Calculated properties

Formula  Space group  Functional  Remark  Result  experiment
Gd(OH)2Cl  P21/m  r2SCAN  -  mean Bader basin volume V_Bader of Gd 14.5 Å3; mean Bader basin volume V_Bader of O 13.2 Å3; mean Bader basin volume V_Bader of H 2.3 Å3; mean Bader basin volume V_Bader of Cl 27.0 Å3  -
tetragonal Ba2Ca4Bi3F2  I4/mmm  r2SCAN+rVV10  -  electronic density of states N(EF) with SO coupling 0.33 per eV per atom  -
Sr3Ni4Ir2As6  Immm  r2SCAN  -  cell volume per atom 19.1 Å^3/atom  -
monoclinic AgPb5Br12  C2/m  r2SCAN+rVV10  -  Vzz(Ag) -6.64 ×10²¹ V/m²; EFG asymmetry (Ag) 0.06  -
BaNdGaO4  P212121  r2SCAN  -  barium 5p occupation number per atom 5.9; occupied Ba 5p band center relative to the valence band maximum -10.49 eV; neodymium 5d occupation number per atom 1.2; occupied Nd 5d band center relative to the valence band maximum -2.12 eV; gallium 4s occupation number per atom 0.5; occupied Ga 4s band center relative to the valence band maximum -5.10 eV  -
Ca8SnBi5  I-4  r2SCAN+rVV10  -  magnitude of the Sn spin magnetic moment with spin-orbit coupling 0.30 μB  -
Gd2SnH2  I4/mmm  r2SCAN  -  magnitude of the Gd spin magnetic moment with spin-orbit coupling 6.90 μB  -
rhombohedral Bi2Se3  R-3c  r2SCAN+rVV10  -  mean Bader basin volume V_Bader of Bi 24.5 Å3; mean Bader basin volume V_Bader of Se 35.1 Å3  -
tetragonal La2Cu  I4/mmm  r2SCAN  -  bare intraband plasma frequency ħω_p 4.05 eV; unscreened plasma energy (minimum over polarisation directions) 3.20 eV; position of the lowest plasmon resonance 9.90 eV; LSPR quality factor −ε′/ε″ (λ = 633 nm) 0.40; opaque-surface solar absorptance α_sol 38 %; T_lum (film thickness 10 nm) 26 %  -
orthorhombic PtO2  Cmce  r2SCAN  -  Eg (r2SCAN, no SOC) 1.78 eV  PtO2 (P-3m1): band gap = 1.3 eV (film, optical)
monoclinic TlSnF7  P2_1/c  r2SCAN  -  ΔHf -2.39 eV atom⁻¹  -
monoclinic NiAuZn  P2_1/m  r2SCAN  -  C11 182 GPa; C12 130 GPa; C13 124 GPa; C22 214 GPa; C23 139 GPa; C33 180 GPa  -
MnNi2Rh  I-4m2  r2SCAN  -  distance between the nearest manganese and nickel atoms 2.57 Å; distance between the nearest nickel and rhodium atoms 2.57 Å  -
monoclinic NaTiSnCl6  C2/c  HSE06  -  theoretical minimum direct band gap 2.55 eV; theoretical band-gap energy (incl. SOC) 2.55 eV  -
orthorhombic Pt3Zn  Cmmm  r2SCAN  -  unscreened plasma frequency 7.03 eV; Fermi velocity vF (rms) 6.32 ×10⁵ m/s; resistivity–mean free path product (ρλ) 6.72 ×10⁻¹⁶ Ω m²; min. plasma freq. 6.30 eV; maximum plasma frequency 8.04 eV; resistivity scaling figure of merit ρλ for the best axis 5.00 ×10⁻¹⁶ Ω m²  -
BaRhV2O8  P-3  r2SCAN  -  bandgap pressure coefficient αP 29.5 meV/GPa; theoretical bandgap volume deformation potential αV -1.06 eV; theoretical derivative of the smallest direct gap with respect to ln V -1.18 eV; d ln M/d ln V 0.27; bulk modulus 35.8 GPa  -
cubic Sc2IrPd  Fm-3m  r2SCAN  -  ΔHf -1.04 eV atom⁻¹  -
orthorhombic Ti2V3B6  Cmmm  r2SCAN  -  distance between nearest boron atoms 1.72 Å; distance between the nearest vanadium and boron atoms 2.26 Å; distance between the nearest titanium and boron atoms 2.28 Å  -
CaCuP  I41md  r2SCAN  -  Ca 3d PDOS at EF (states/eV/Ca atom) 0.24; Cu 3d PDOS at EF (states/eV/Cu atom) 0.11; P 3p PDOS at EF (states/eV/P atom) 0.27  -
hexagonal Sc6MoBi2  P-62m  r2SCAN  -  reflectivity at 450 nm 45 %; reflectivity at 550 nm 43 %; reflectivity at 633 nm 53 %; reflectivity at 650 nm 54 %  -
Ti3BBi  P63/mmc  r2SCAN  -  ΔHf -0.40 eV atom⁻¹  -
triclinic VOF3  P1  r2SCAN+rVV10  -  electron effective mass m* 29.00 mₑ  -
monoclinic GeNTe  C2/m  r2SCAN+rVV10  -  electron m* (∥ b) 0.082 mₑ; electron mass parallel to the a-axis 0.083 mₑ; conduction-band effective mass normal to the (001) plane 15 mₑ  -
rhombohedral BaPdPtAl  R3m  r2SCAN  metallic, and in good metals electrons carry most of the heat  B/G 2.51; longitudinal sound velocity 3.48 km/s; transverse speed of sound 1.77 km/s; average speed of sound 1.99 km/s; characteristic Debye temperature Θ 206 K; minimum lattice thermal conductivity 0.48 W m⁻¹ K⁻¹  -
rock-salt SrPo  -  r2SCAN+rVV10  -  cell volume per atom 39.5 Å^3/atom  volume = 39.23 Å³/atom (diffraction)
monoclinic Ba2Ag(BO3)2  C2/m  r2SCAN  -  ΔHf -2.48 eV atom⁻¹  -
C14H12Br2S3  P21212  r2SCAN+rVV10  -  mean atoms-in-molecules (AIM) charge on C -0.04 e; mean atoms-in-molecules (AIM) charge on H 0.07 e; mean atoms-in-molecules (AIM) charge on S -0.03 e; mean atoms-in-molecules (AIM) charge on Br -0.12 e  -
cubic PtSnS  P2_13  r2SCAN  -  B/G 1.87; longitudinal sound velocity 4.65 km/s; transverse speed of sound 2.60 km/s; average speed of sound 2.89 km/s; characteristic Debye temperature Θ 320 K; minimum lattice thermal conductivity 0.76 W m⁻¹ K⁻¹  -
Hf3AuN  Cmcm  r2SCAN  -  C11 315 GPa; C12 127 GPa; C13 118 GPa; C22 271 GPa; C23 127 GPa; C33 329 GPa  -
monoclinic Ba3Rh2Zn4  C2/m  r2SCAN  -  bare intraband plasma frequency ħω_p 2.75 eV; unscreened plasma energy (minimum over polarisation directions) 2.32 eV; position of the lowest plasmon resonance 9.68 eV; LSPR quality factor −ε′/ε″ (λ = 633 nm) 0.21; opaque-surface solar absorptance α_sol 42 %; T_lum (film thickness 10 nm) 30 %  -
hexagonal Y3IrPdAgIn3  P-6  r2SCAN  -  Vzz(Y) 5.57 ×10²¹ V/m²; EFG asymmetry (Y) 0.44; Vzz(Pd) 15.7 ×10²¹ V/m²; EFG asymmetry (Pd) 0.00; magnitude of the Pd quadrupole coupling constant 251 MHz; highest Pd NQR frequency 75.4 MHz  -
hexagonal Hf3Zr3FeAl2  P-62m  r2SCAN  -  electronic density of states N(EF) with SO coupling 0.94 per eV per atom; E_coh with spin-orbit coupling 5.43 eV atom⁻¹  -